Experimentally, LaTi2Al20 (Fd-3m) has a = 14.771 Å (298 K, diffraction). r2SCAN+rVV10 gives LaTi2Al20 in Fd-3m a lattice constant a of 14.632 Å.